DFT results

brownmillerite Sr2In2O5 [Ima2], +0.8% uniaxial strain along [100] by r2SCAN -> a 15.99 Å, b 6.048 Å, unit-cell parameter c 5.824 Å, mass density 5.719 g cm⁻³, ⟨d<sub>NN</sub>⟩ 2.165 Å, minimum first-shell distance around O 2.030 Å; vs measured: Sr2In2O5 (Ima2): a = 15.84, b = 6.049, c = 5.81 Å (diffraction, on the paper's own axes)
Cs<sub>3</sub>Na<sub>3</sub>H<sub>4</sub>F<sub>2</sub> [Amm2] by r²SCAN+D3(BJ)-ATM -> direction-averaged optical dielectric constant 2.672, mean long-wavelength refractive index 1.635
RbGeAs [P3m1] by PBEsol+D3 -> cell volume per atom 27.7 Å^3/atom
AgTaO3 [C2/m], -0.8% biaxial strain in the (010) plane by HISS -> computed minimum direct energy gap 4.032 eV
delafossite silver aluminum oxide [R-3m], +1.6% biaxial strain in the (0001) plane, other dimensions held by r²SCAN0 -> computed electronic band gap 3.84 eV; vs measured: unstrained AgAlO2 (3-layer polytype, R-3m): band gap 3.2 eV (powder, diffuse reflectance)
Ga<sub>5</sub>AlP<sub>4</sub>Sb<sub>2</sub> [Pmm2], +1.5% biaxial strain in the (001) plane by MACE-MPA-0 (machine-learned potential) (remark: without LO-TO splitting) -> highest optical phonon frequency at Γ 386 cm-1
CdI2-type zirconium ditelluride, +3% uniaxial strain along [11-20] by r²SCAN+D3(BJ) -> avg. transverse strain ε<sub>T</sub> -0.647 %
Ba<sub>2</sub>TaNO<sub>3</sub> [Cmcm] by SevenNet-0 (machine-learned potential) -> lowest optical-branch frequency at the BZ center (negative for an imaginary mode) 38.32 cm-1
yttrium oxyorthogermanate [Cmc2<sub>1</sub>], -1% biaxial strain in the (001) plane by SevenNet-l3i5 (machine-learned potential) -> cell volume per atom 13.8 Å^3/atom; vs measured: unstrained Y2GeO5 (C2/c): volume 14.09 Å³/atom (300 K, diffraction)
Y<sub>2</sub>PtAl<sub>3</sub> [R-3m] by MS2 -> cell volume per atom 19.1 Å^3/atom
NiCo<sub>2</sub>Sn<sub>2</sub> [P-6m2] by PBEsol (remark: not the ground state) -> DOS within ~0.2 eV of E<sub>F</sub> 0.781 states/eV per atom, spin polarization near the Fermi level -40.90 %, polycrystalline shear modulus in the Voigt-Reuss-Hill approximation 65.02 GPa, Hill-averaged Young's modulus 170.6 GPa, C11 235.0 GPa, C12 133.4 GPa
SrMgAg<sub>2</sub>Zn<sub>2</sub> [P-3m1] by PBEsol -> E<sub>form</sub> -0.22 eV atom⁻¹